Simulation summary

hexagonal gallium mononitride by optB88-vdW → volume 11.7 Å³/atom [measured: volume = 11.52 Å³/atom (diffraction)]